Relaxed structures from a DFT study of interstitial Ni in InP (F-43m)

They can include metastable forms and reference structures, such as a clean host or a free molecule. Learned potentials proposed many of the starting structures, and made any amorphous part.

A periodic cell (In27NiP27, charge +4, net moment 2 μB), relaxed in HSE06:
55
Lattice="-8.8286 0 8.8286 0 8.8286 8.8286 -8.8286 8.8286 0" pbc="T T T"
In -2.935 2.974 0.043
In -2.933 0.042 2.972
In -5.858 2.988 2.973
In -0.109 2.984 2.989
In -8.79 5.918 2.966
In -5.861 8.755 2.97
P -4.385 4.425 4.444
P -7.339 7.354 4.459
P -10.296 10.29 4.465
In -5.861 0.042 5.899
In -8.786 2.976 5.896
In -11.745 5.923 5.914
In -5.849 5.92 5.91
In -8.809 8.857 5.918
In -11.75 11.812 5.91
In -5.879 11.811 6.04
P -7.347 4.444 7.366
P -10.279 7.363 7.381
P -4.403 7.381 7.386
P -13.194 10.289 7.362
P -7.352 10.287 7.406
P -10.269 13.242 7.391
In -5.841 2.983 8.723
In -8.833 0.025 8.827
In -8.811 5.928 8.848
In -2.883 5.959 8.824
In -14.695 5.917 8.871
In -11.741 8.857 8.851
In -5.861 8.869 8.871
In -8.793 11.803 8.867
P -10.293 4.443 10.309
P -13.2 7.354 10.319
P -7.351 7.378 10.308
P -10.254 10.287 10.31
P -4.396 10.313 10.336
P -7.33 13.25 10.331
P -16.113 10.364 10.374
P -13.26 13.2 10.376
P -10.268 16.209 10.352
In -11.749 5.92 11.808
In -5.863 6.022 11.799
In -8.789 8.867 11.798
Ni -14.68 11.779 11.807
In -11.622 11.812 11.781
P -13.246 10.353 13.244
P -16.113 13.197 13.226
P -10.273 7.379 13.258
P -7.324 10.312 13.263
P -10.254 13.271 13.285
P -13.201 16.21 13.287
In -8.833 5.958 14.778
In -11.719 8.861 14.769
P -10.269 10.349 16.217
P -13.203 13.272 16.235
P -16.136 16.21 16.221

A periodic cell (In27NiP27, charge +2, net moment 2 μB), relaxed in DD-RSH-CAM:
55
Lattice="-8.8286 0 8.8286 0 8.8286 8.8286 -8.8286 8.8286 0" pbc="T T T"
In -2.949 2.973 0.057
In -5.876 5.907 0.061
In -2.945 0.048 2.978
In -5.865 2.98 2.987
In -0.123 2.988 2.984
In -8.793 5.907 2.977
In -2.935 5.912 2.995
In -5.874 8.736 2.979
P -4.395 4.441 4.456
P -7.356 7.37 4.476
P -10.305 10.311 4.471
In -5.875 0.049 5.908
In -8.795 2.973 5.904
In -11.756 5.93 5.928
In -5.857 5.911 5.915
In -8.82 8.86 5.925
In -11.76 11.813 5.92
In -0.008 5.966 5.965
In -2.885 8.844 5.968
In -5.877 11.818 6.062
P -7.367 4.471 7.373
P -10.291 7.397 7.391
P -4.414 7.39 7.397
P -13.21 10.312 7.376
P -7.362 10.31 7.415
P -10.28 13.261 7.4
In -5.867 2.989 8.729
In -2.888 5.967 8.843
In -0.021 8.841 8.83
In -8.83 5.931 8.851
In -11.757 8.86 8.862
In -5.87 8.873 8.876
In -8.805 11.807 8.879
P -10.308 4.47 10.313
P -13.206 7.37 10.326
P -7.37 7.406 10.311
P -10.268 10.31 10.32
P -4.409 10.332 10.344
P -7.336 13.263 10.345
P -16.145 10.36 10.364
P -13.255 13.241 10.366
P -10.275 16.223 10.37
In -5.878 6.048 11.803
In -8.806 8.873 11.811
Ni -14.686 11.803 11.823
In -11.62 11.82 11.806
P -10.283 7.39 13.269
P -7.338 10.332 13.273
P -13.245 10.362 13.265
P -16.144 13.24 13.253
P -10.263 13.3 13.306
P -13.213 16.231 13.297
P -10.28 10.369 16.229
P -13.206 13.299 16.248
P -16.139 16.223 16.234

A periodic cell (In27NiP27, charge +1, net moment 1 μB), relaxed in DD-RSH-CAM with forces of up to 0.10 eV/Å left:
55
Lattice="-8.8286 0 8.8286 0 8.8286 8.8286 -8.8286 8.8286 0" pbc="T T T"
In -2.934 2.973 0.044
In -5.871 5.907 0.046
In -8.821 8.851 0.029
In -2.934 0.05 2.98
In -5.87 2.979 2.982
In -0.056 2.99 2.981
In -8.808 5.907 2.982
In -2.925 5.912 2.992
In -5.866 8.754 2.988
P -4.399 4.443 4.453
P -7.357 7.367 4.476
P -10.294 10.331 4.463
In -5.872 0.051 5.918
In -8.809 2.974 5.918
In -11.756 5.933 5.927
In -5.86 5.912 5.926
In -8.818 8.87 5.924
In -2.909 8.853 5.944
In -11.755 11.82 5.925
In -5.865 11.812 5.985
P -7.36 4.46 7.386
P -10.29 7.401 7.393
P -4.407 7.391 7.401
P -13.218 10.331 7.386
P -7.352 10.327 7.401
P -10.279 13.276 7.401
In -5.871 2.992 8.795
In -8.825 5.933 8.857
In -2.904 5.953 8.858
In -11.759 8.87 8.864
In -5.873 8.874 8.868
In -8.812 11.808 8.871
P -10.294 4.459 10.322
P -13.205 7.367 10.326
P -7.361 7.406 10.321
P -10.283 10.328 10.331
P -4.403 10.334 10.339
P -7.341 13.268 10.341
P -16.142 10.335 10.367
P -13.235 13.271 10.352
P -10.276 16.223 10.361
In -5.876 6.003 11.804
In -8.815 8.875 11.808
Ni -14.705 11.786 11.804
In -11.701 11.813 11.816
P -10.279 7.391 13.275
P -13.243 10.331 13.268
P -7.343 10.335 13.278
P -16.156 13.269 13.275
P -10.279 13.284 13.298
P -13.218 16.234 13.291
In -17.649 14.781 14.777
P -10.278 10.34 16.232
P -13.212 13.284 16.234
P -16.147 16.223 16.233

A periodic cell (In27NiP27, charge +4), relaxed in DD-RSH-CAM with forces of up to 0.19 eV/Å left:
55
Lattice="-8.8286 0 8.8286 0 8.8286 8.8286 -8.8286 8.8286 0" pbc="T T T"
In -2.916 2.913 0.004
In -5.886 5.865 0.117
In -0.022 2.911 2.891
In -2.956 5.867 2.935
In -5.891 8.809 2.935
P -4.416 4.38 4.4
P -7.352 7.321 4.399
P -10.295 10.271 4.41
In -5.887 0.079 5.869
In -2.959 2.93 5.861
In -11.64 5.852 5.879
In -5.883 5.877 5.863
In -0.143 5.851 5.859
In -8.817 8.812 5.86
In -2.947 8.805 5.875
In -5.866 11.633 5.876
P -7.35 4.383 7.331
P -4.415 7.319 7.333
P -10.28 7.346 7.356
P -7.371 10.247 7.357
P -13.226 10.271 7.353
P -10.324 13.178 7.36
In -5.892 2.932 8.788
In -8.814 5.874 8.791
In -2.951 5.879 8.796
In -11.765 8.824 8.817
In -5.875 8.811 8.797
In -0.032 8.836 8.839
In -8.828 11.757 8.815
P -10.296 4.41 10.279
P -13.221 7.344 10.302
P -7.376 7.347 10.258
P -16.165 10.267 10.281
P -10.296 10.267 10.278
P -4.428 10.27 10.28
P -13.216 13.178 10.25
P -7.375 13.183 10.31
P -10.297 16.13 10.281
In -5.887 5.855 11.596
In -8.834 8.827 11.745
In -2.907 8.838 11.713
In -11.763 11.754 11.748
In -5.878 11.76 11.769
In -8.817 14.706 11.766
P -10.316 7.342 13.2
P -13.217 10.243 13.206
P -7.37 10.272 13.209
P -10.275 13.183 13.207
P -13.255 16.085 13.242
P -16.112 13.246 13.287
Ni -14.744 14.76 14.638
In -8.81 11.761 14.7
P -13.295 13.257 16.127
P -16.17 16.092 16.15
P -10.298 10.27 16.151

A periodic cell (In27NiP27, charge -2), relaxed in DD-RSH-CAM with forces of up to 0.13 eV/Å left:
55
Lattice="-8.8286 0 8.8286 0 8.8286 8.8286 -8.8286 8.8286 0" pbc="T T T"
In -5.864 5.857 0.03
In -5.81 2.932 2.885
In -8.836 11.754 2.99
P -10.39 10.258 4.296
P -4.395 4.454 4.386
P -7.346 7.417 4.37
In -2.881 2.961 5.811
In -5.856 5.969 5.846
In -8.862 8.92 5.803
In -5.904 0.132 5.9
In -8.835 3.002 5.868
In -11.687 5.914 5.851
In -0.029 5.861 5.871
In -5.896 11.708 5.914
P -7.33 4.476 7.322
P -10.261 7.411 7.318
P -4.381 7.412 7.35
P -13.198 10.383 7.334
P -7.353 10.24 7.367
P -10.315 13.246 7.357
In -5.861 3.004 8.811
In -8.838 5.916 8.809
In -2.851 5.98 8.824
In -11.756 8.863 8.788
In -8.773 11.812 8.788
In -5.808 8.903 8.883
In -3.013 11.733 8.855
P -16.185 10.346 10.244
P -13.181 13.302 10.236
P -10.28 4.399 10.272
P -13.224 7.385 10.274
P -7.344 7.388 10.259
P -10.275 10.333 10.276
P -7.34 13.248 10.328
P -10.299 16.328 10.291
P -4.282 10.201 10.431
In -11.731 5.907 11.727
In -5.893 5.875 11.686
In -14.704 8.897 11.717
In -11.75 11.832 11.748
In -8.828 14.81 11.673
In -8.795 8.857 11.757
In -12.009 17.182 12.119
P -10.275 7.38 13.227
P -13.212 10.331 13.217
P -7.353 10.38 13.209
P -16.153 13.237 13.225
P -10.239 13.305 13.177
P -13.901 15.589 13.881
In -11.721 8.888 14.709
Ni -15.138 14.245 15.142
P -16.108 16.151 16.112
P -10.256 10.338 16.198
P -13.202 13.247 16.156
In -17.596 17.587 17.6

A periodic cell (In27NiP27, charge -2), relaxed in DD-RSH-CAM with forces of up to 0.13 eV/Å left:
55
Lattice="-8.8286 0 8.8286 0 8.8286 8.8286 -8.8286 8.8286 0" pbc="T T T"
In -5.867 5.857 0.051
In -5.814 2.927 2.898
In -8.83 5.968 2.865
In -8.853 11.737 2.941
P -10.361 10.272 4.317
P -4.393 4.45 4.391
P -7.345 7.41 4.373
In -2.889 2.955 5.821
In -5.862 5.956 5.848
In -8.85 8.904 5.819
In -5.953 0.129 5.948
In -8.832 3.008 5.854
In -0.045 5.848 5.89
In -11.702 5.911 5.866
In -5.862 11.688 5.881
P -7.332 4.467 7.32
P -10.274 7.41 7.325
P -4.382 7.402 7.339
P -7.328 10.248 7.35
P -13.206 10.37 7.333
P -10.341 13.244 7.362
In -8.732 11.851 8.745
In -8.808 0.008 8.812
In -5.853 3.008 8.805
In -8.831 5.92 8.799
In -2.875 5.969 8.826
In -11.747 8.882 8.794
In -5.816 8.884 8.87
In -2.977 11.706 8.884
P -10.288 4.42 10.272
P -13.209 7.388 10.268
P -7.355 7.393 10.266
P -16.161 10.346 10.252
P -10.249 10.356 10.251
P -7.335 13.245 10.346
P -13.194 13.306 10.253
P -10.287 16.299 10.28
P -4.299 10.194 10.427
In -11.74 5.912 11.742
In -5.927 5.859 11.691
In -14.7 8.873 11.718
In -8.807 8.868 11.749
In -11.736 11.824 11.725
In -11.946 17.224 12.094
P -10.265 7.374 13.226
P -13.186 10.31 13.19
P -7.356 10.365 13.21
P -16.189 13.193 13.178
P -10.264 13.307 13.182
P -13.847 15.674 13.809
In -11.722 8.866 14.703
Ni -15.152 14.255 15.151
P -10.268 10.343 16.174
P -13.153 13.207 16.192
P -16.18 16.209 16.189

A periodic cell (In27NiP27, charge -1, net moment 1 μB), relaxed in DD-RSH-CAM:
55
Lattice="-8.8286 0 8.8286 0 8.8286 8.8286 -8.8286 8.8286 0" pbc="T T T"
In -0.022 0.039 0.038
In -8.811 5.882 2.928
In -5.888 8.809 2.923
In -11.776 8.813 2.973
P -4.409 4.405 4.413
P -7.356 7.35 4.411
P -10.291 10.31 4.412
In -8.815 2.933 5.886
In -11.674 5.872 5.877
In -5.885 5.886 5.877
In -8.837 8.827 5.874
In -2.93 8.816 5.887
In -5.877 11.649 5.886
In -11.766 11.766 5.888
In -8.821 14.73 5.912
P -13.243 10.29 7.348
P -7.353 4.411 7.357
P -10.293 7.357 7.367
P -4.414 7.352 7.357
P -7.375 10.268 7.373
P -10.296 13.237 7.357
In -5.882 2.93 8.814
In -8.837 5.876 8.828
In -2.927 5.893 8.818
In -11.784 8.828 8.828
In -5.878 8.83 8.836
In -8.836 11.769 8.832
In -5.904 14.712 8.819
P -10.291 4.398 10.309
P -13.243 7.335 10.289
P -7.372 7.36 10.292
P -16.178 10.32 10.319
P -10.312 10.295 10.302
P -4.403 10.294 10.305
P -13.226 13.228 10.263
P -7.353 13.225 10.295
P -10.306 16.184 10.314
In -5.872 5.888 11.683
In -11.769 5.882 11.764
In -8.838 8.836 11.775
In -17.609 11.811 11.816
In -11.781 11.777 11.775
In -5.884 11.766 11.768
P -10.293 7.344 13.243
P -13.225 10.25 13.22
P -7.349 10.285 13.244
P -10.26 13.218 13.221
P -16.126 13.284 13.309
P -13.265 16.155 13.266
Ni -14.168 14.19 14.192
In -14.723 17.641 14.727
P -13.293 13.256 16.141
P -10.313 10.311 16.187
P -16.217 16.219 16.225
In -11.801 11.807 17.633

A periodic cell (In27NiP27, charge -1, net moment 1 μB), relaxed in DD-RSH-CAM with forces of up to 0.12 eV/Å left:
55
Lattice="-8.8286 0 8.8286 0 8.8286 8.8286 -8.8286 8.8286 0" pbc="T T T"
In -5.859 5.854 0.062
In -5.872 2.937 2.938
In -11.736 8.832 2.917
In -8.821 11.736 2.918
P -4.412 4.414 4.414
P -7.36 7.36 4.409
P -10.296 10.303 4.406
In -5.857 0.023 5.858
In -2.942 2.936 5.876
In -5.884 5.899 5.88
In -0.071 5.853 5.862
In -8.839 8.832 5.879
In -5.879 11.715 5.873
P -7.349 4.411 7.352
P -10.299 7.34 7.35
P -4.411 7.36 7.359
P -13.237 10.295 7.359
P -7.365 10.282 7.373
P -10.32 13.23 7.369
In -8.812 5.895 8.829
In -2.935 5.898 8.832
In -11.763 8.828 8.821
In -5.879 8.824 8.845
In -14.705 11.768 8.825
In -8.834 11.775 8.833
P -10.285 4.409 10.287
P -7.327 7.329 10.324
P -13.226 7.363 10.304
P -16.179 10.279 10.269
P -10.295 10.29 10.303
P -4.4 10.303 10.291
P -13.217 13.228 10.272
P -7.366 13.231 10.317
P -10.282 16.199 10.28
In -11.763 5.875 11.763
In -14.715 8.83 11.761
In -8.814 8.822 11.765
In -11.775 11.777 11.775
In -14.664 14.66 11.776
In -8.834 14.726 11.76
P -10.305 7.365 13.228
P -13.232 10.274 13.23
P -7.354 10.297 13.237
P -10.272 13.228 13.221
P -13.224 16.208 13.238
P -16.22 13.221 13.257
Ni -14.546 14.533 14.544
In -11.764 8.833 14.714
In -8.824 11.767 14.707
In -11.744 14.683 14.683
P -16.101 16.084 16.096
P -10.26 10.269 16.181
P -13.248 13.227 16.202
In -11.737 11.741 17.642
In -17.598 17.576 17.617

A periodic cell (In27NiP27, charge +3, net moment 1 μB), relaxed in DD-RSH-CAM:
55
Lattice="-8.8286 0 8.8286 0 8.8286 8.8286 -8.8286 8.8286 0" pbc="T T T"
In -0.021 0.02 0.003
In -2.95 2.98 0.059
In -5.877 5.916 0.059
In -2.945 0.051 2.98
In -5.865 2.989 2.988
In -0.123 2.99 2.988
In -8.794 5.915 2.976
In -2.933 5.92 2.997
In -5.875 8.741 2.979
P -4.394 4.438 4.458
P -7.356 7.365 4.477
P -10.306 10.305 4.473
In -5.873 0.053 5.908
In -8.793 2.98 5.903
In -11.757 5.933 5.926
In -5.856 5.92 5.918
In -8.821 8.863 5.927
In -11.758 11.818 5.922
In -0.008 5.97 5.966
In -2.887 8.853 5.966
In -5.882 11.821 6.061
P -7.364 4.466 7.372
P -10.291 7.386 7.391
P -4.412 7.389 7.398
P -13.208 10.307 7.375
P -7.364 10.304 7.416
P -10.28 13.26 7.401
In -5.864 2.99 8.73
In -2.887 5.971 8.843
In -8.828 5.934 8.853
In -11.756 8.863 8.86
In -5.872 8.876 8.877
In -8.806 11.812 8.877
P -10.308 4.465 10.316
P -13.205 7.365 10.327
P -7.369 7.399 10.312
P -10.268 10.303 10.318
P -4.41 10.327 10.345
P -7.337 13.259 10.344
P -16.145 10.355 10.365
P -13.253 13.236 10.364
P -10.275 16.222 10.368
In -5.878 6.044 11.803
In -8.805 8.876 11.809
Ni -14.685 11.801 11.824
In -11.62 11.823 11.801
P -10.283 7.389 13.27
P -7.336 10.326 13.272
P -13.246 10.359 13.264
P -16.146 13.235 13.254
P -10.263 13.295 13.304
P -13.214 16.225 13.296
P -10.28 10.368 16.229
P -13.209 13.293 16.248
P -16.141 16.222 16.234

A periodic cell (In27NiP27, charge +4, net moment 2 μB), relaxed in DD-RSH-CAM:
55
Lattice="-8.8286 0 8.8286 0 8.8286 8.8286 -8.8286 8.8286 0" pbc="T T T"
In -2.94 2.976 0.047
In -2.937 0.046 2.973
In -5.854 2.989 2.976
In -0.113 2.979 2.982
In -8.786 5.914 2.966
In -5.866 8.739 2.967
P -4.381 4.425 4.449
P -7.342 7.349 4.466
P -10.297 10.289 4.467
In -5.862 0.046 5.896
In -8.781 2.975 5.893
In -11.75 5.922 5.911
In -5.841 5.921 5.912
In -8.813 8.853 5.918
In -11.743 11.817 5.917
In -5.873 11.808 6.045
P -7.348 4.448 7.361
P -10.281 7.361 7.378
P -4.398 7.379 7.392
P -13.193 10.29 7.361
P -7.357 10.287 7.405
P -10.268 13.253 7.392
In -5.847 2.981 8.72
In -8.816 5.925 8.843
In -2.876 5.961 8.836
In -11.743 8.854 8.847
In -14.694 5.914 8.874
In -5.867 8.87 8.867
In -8.798 11.806 8.863
P -10.298 4.447 10.308
P -13.194 7.35 10.317
P -7.358 7.38 10.302
P -16.137 10.342 10.35
P -10.257 10.287 10.304
P -4.4 10.312 10.334
P -7.329 13.246 10.331
P -13.238 13.224 10.355
P -10.266 16.212 10.358
In -11.746 5.92 11.816
In -5.865 6.027 11.793
In -8.794 8.869 11.794
Ni -14.678 11.787 11.803
In -11.612 11.813 11.787
P -16.138 13.221 13.246
P -10.267 7.377 13.262
P -13.233 10.34 13.257
P -7.325 10.312 13.258
P -10.25 13.276 13.289
P -13.205 16.21 13.285
In -11.704 8.846 14.783
In -17.65 14.787 14.782
P -10.27 10.356 16.218
P -13.203 13.275 16.235
P -16.13 16.211 16.222
In -8.84 8.841 17.648

A periodic cell (In27NiP27, charge +1, net moment 1 μB), relaxed in HSE06:
55
Lattice="-8.8286 0 8.8286 0 8.8286 8.8286 -8.8286 8.8286 0" pbc="T T T"
In -2.932 2.973 0.044
In -5.871 5.909 0.044
In -2.933 0.047 2.982
In -5.869 2.98 2.983
In -0.056 2.991 2.979
In -8.81 5.909 2.983
In -2.927 5.912 2.988
In -5.865 8.763 2.982
P -4.398 4.445 4.454
P -7.354 7.371 4.47
P -10.291 10.328 4.462
In -5.873 0.047 5.919
In -8.81 2.974 5.92
In -11.754 5.931 5.928
In -5.867 5.912 5.924
In -8.815 8.868 5.925
In -11.758 11.814 5.922
In -5.867 11.815 5.993
P -7.358 4.457 7.389
P -10.288 7.4 7.394
P -4.41 7.391 7.396
P -13.219 10.327 7.389
P -7.351 10.326 7.404
P -10.282 13.273 7.399
In -5.87 2.988 8.798
In -8.822 5.932 8.859
In -2.907 5.953 8.856
In -17.645 8.86 8.861
In -11.758 8.868 8.866
In -5.871 8.875 8.871
In -8.809 11.811 8.873
P -10.293 4.459 10.322
P -13.208 7.368 10.325
P -7.359 7.404 10.324
P -10.278 10.326 10.331
P -4.4 10.334 10.341
P -7.339 13.272 10.343
P -16.139 10.344 10.376
P -13.243 13.262 10.357
P -10.276 16.224 10.357
In -5.875 6.004 11.806
In -8.812 8.874 11.813
Ni -14.704 11.792 11.803
In -11.695 11.81 11.812
P -10.284 7.39 13.275
P -13.256 10.34 13.262
P -7.341 10.335 13.281
P -16.152 13.261 13.266
P -10.28 13.282 13.298
P -13.217 16.232 13.293
In -11.744 8.858 14.766
In -17.648 14.777 14.77
P -10.28 10.338 16.23
P -13.209 13.285 16.235
P -16.153 16.222 16.232

A periodic cell (In27NiP27, charge +1, net moment 1 μB), relaxed in HSE06:
55
Lattice="-8.8286 0 8.8286 0 8.8286 8.8286 -8.8286 8.8286 0" pbc="T T T"
In -5.857 2.947 2.924
In -8.781 5.88 2.91
P -4.384 4.407 4.389
P -7.323 7.345 4.388
P -10.269 10.295 4.385
In -11.586 5.916 5.843
In -8.799 8.818 5.841
In -5.868 0.018 5.88
In -8.778 2.931 5.865
In -2.917 2.943 5.853
In -5.854 5.879 5.856
In -5.882 11.597 5.853
P -7.317 4.404 7.331
P -4.383 7.339 7.332
P -13.202 10.293 7.33
P -10.272 13.225 7.33
P -10.244 7.38 7.37
P -7.36 10.256 7.368
In -8.82 0.019 8.817
In -14.708 5.906 8.823
In -8.786 5.868 8.797
In -11.754 8.839 8.819
In -5.841 8.809 8.802
In -14.682 11.756 8.787
In -8.811 11.778 8.817
In -11.734 14.705 8.788
P -13.193 13.212 10.249
P -10.278 4.422 10.268
P -13.209 7.346 10.275
P -7.353 7.372 10.265
P -16.145 10.295 10.278
P -10.271 10.296 10.284
P -4.395 10.304 10.265
P -7.322 13.232 10.273
P -10.269 16.162 10.274
In -5.847 5.888 11.613
In -8.806 2.935 11.712
In -14.688 8.806 11.736
In -2.894 8.836 11.705
In -11.75 5.884 11.752
In -8.81 8.836 11.764
In -11.744 11.767 11.756
P -10.269 7.343 13.216
P -13.193 10.25 13.202
P -7.319 10.291 13.217
P -10.234 13.215 13.204
P -13.221 16.171 13.244
P -16.139 13.243 13.261
Ni -14.243 14.265 14.261
In -8.823 5.897 14.713
In -11.733 8.803 14.696
P -10.278 10.302 16.149
P -13.26 13.267 16.12
P -16.175 16.201 16.177
In -11.736 11.771 17.619

A periodic cell (In27NiP27), relaxed in DD-RSH-CAM with forces of up to 0.12 eV/Å left:
55
Lattice="-8.8286 0 8.8286 0 8.8286 8.8286 -8.8286 8.8286 0" pbc="T T T"
In -0.038 0.041 0.039
In -8.808 5.883 2.928
In -5.888 8.81 2.929
P -4.41 4.405 4.413
P -7.354 7.349 4.417
P -10.297 10.298 4.408
In -8.811 2.924 5.89
In -11.663 5.877 5.873
In -5.88 5.88 5.884
In -8.833 8.829 5.875
In -2.924 8.81 5.891
In -5.876 11.656 5.877
In -11.769 11.764 5.882
P -10.292 13.232 7.348
P -7.355 4.408 7.358
P -10.285 7.363 7.372
P -4.412 7.351 7.358
P -13.24 10.286 7.351
P -7.369 10.277 7.373
In -5.887 2.926 8.814
In -8.831 5.875 8.835
In -2.925 5.884 8.81
In -11.778 8.831 8.835
In -5.874 8.829 8.836
In -8.831 11.777 8.834
P -10.299 4.401 10.302
P -13.239 7.342 10.297
P -7.369 7.364 10.291
P -16.182 10.314 10.322
P -10.301 10.298 10.304
P -4.404 10.297 10.3
P -13.22 13.218 10.259
P -7.344 13.232 10.297
P -10.314 16.176 10.318
In -5.872 5.877 11.669
In -11.766 5.881 11.769
In -8.833 8.832 11.78
In -17.627 11.809 11.804
In -11.778 11.778 11.78
In -5.88 11.762 11.771
In -11.794 17.634 11.794
P -10.29 7.341 13.244
P -13.22 10.249 13.225
P -7.345 10.285 13.245
P -10.254 13.216 13.224
P -16.13 13.277 13.297
P -13.271 16.141 13.278
Ni -14.193 14.202 14.195
In -17.645 14.728 14.734
In -14.725 17.642 14.73
P -13.296 13.283 16.129
P -10.32 10.317 16.189
P -16.223 16.222 16.228
In -11.808 11.814 17.627
In -14.731 14.729 17.65

A periodic cell (In27NiP27), relaxed in DD-RSH-CAM with forces of up to 0.14 eV/Å left:
55
Lattice="-8.8286 0 8.8286 0 8.8286 8.8286 -8.8286 8.8286 0" pbc="T T T"
In -5.887 5.884 0.019
In -2.898 0.024 2.916
In -5.878 2.941 2.946
In -8.808 5.891 2.926
In -2.94 5.883 2.945
In -5.885 8.814 2.934
In -8.828 11.747 2.936
P -4.414 4.412 4.416
P -7.356 7.354 4.415
P -10.294 10.296 4.423
In -5.872 0.029 5.872
In -8.814 2.939 5.883
In -2.95 2.939 5.883
In -11.653 5.894 5.878
In -5.886 5.888 5.886
In -0.041 5.875 5.888
In -8.836 8.817 5.883
In -2.941 8.82 5.884
In -5.927 11.629 5.912
P -7.355 4.412 7.357
P -10.285 7.368 7.396
P -4.416 7.358 7.355
P -13.237 10.291 7.356
P -7.4 10.255 7.414
P -10.305 13.226 7.355
In -11.754 2.933 8.829
In -5.879 2.934 8.808
In -8.811 5.881 8.838
In -2.927 5.891 8.798
In -17.637 8.826 8.813
In -11.775 8.849 8.846
In -5.877 8.808 8.847
In -8.86 11.775 8.856
P -13.215 13.227 10.232
P -10.29 4.411 10.301
P -13.235 7.349 10.299
P -7.359 7.351 10.319
P -16.172 10.295 10.292
P -10.326 10.315 10.34
P -4.411 10.296 10.295
P -7.351 13.229 10.3
P -10.284 16.178 10.281
In -5.844 5.851 11.68
In -8.835 8.837 11.778
In -11.822 11.82 11.811
P -10.302 7.357 13.239
P -13.247 10.269 13.242
P -7.355 10.298 13.238
P -10.256 13.232 13.226
P -13.213 16.225 13.232
P -16.22 13.222 13.269
Ni -14.256 14.259 14.244
P -10.291 10.294 16.176
P -13.256 13.232 16.185
P -16.169 16.167 16.158

A periodic cell (In27NiP27, charge +1, atomic moments summing to 0.8 μB), relaxed in r2SCAN+rVV10:
55
Lattice="-8.8286 0 8.8286 0 8.8286 8.8286 -8.8286 8.8286 0" pbc="T T T"
In -5.861 2.948 2.926
In -8.776 5.883 2.908
P -4.384 4.408 4.39
P -7.323 7.346 4.392
P -10.271 10.298 4.385
In -11.58 5.898 5.817
In -8.803 8.821 5.841
In -5.863 11.594 5.827
In -8.772 2.922 5.872
In -2.918 2.943 5.853
In -5.853 5.879 5.858
In -14.709 8.837 5.893
P -7.317 4.403 7.334
P -4.382 7.34 7.335
P -13.202 10.287 7.326
P -10.267 13.225 7.326
P -10.251 7.365 7.359
P -7.347 10.263 7.356
In -8.844 0.046 8.843
In -14.722 5.922 8.821
In -8.789 5.868 8.799
In -11.751 8.833 8.812
In -5.844 8.81 8.804
In -14.684 11.748 8.781
In -8.804 11.778 8.809
In -11.728 14.706 8.783
P -13.181 13.197 10.235
P -10.284 4.425 10.27
P -13.208 7.346 10.272
P -7.345 7.359 10.271
P -16.149 10.31 10.295
P -10.261 10.287 10.275
P -4.399 10.309 10.265
P -7.321 13.232 10.271
P -10.283 16.162 10.29
In -5.824 5.871 11.603
In -8.796 2.967 11.728
In -14.69 8.803 11.732
In -2.917 8.83 11.718
In -11.735 11.758 11.748
In -11.751 5.888 11.754
In -8.805 8.831 11.762
P -10.266 7.342 13.217
P -13.179 10.233 13.191
P -7.317 10.284 13.219
P -10.217 13.198 13.194
P -16.114 13.272 13.293
P -13.247 16.139 13.273
Ni -14.209 14.228 14.222
In -8.817 5.914 14.727
In -11.725 8.801 14.702
P -13.294 13.296 16.094
P -10.293 10.317 16.159
P -16.202 16.227 16.206
In -11.762 11.804 17.606
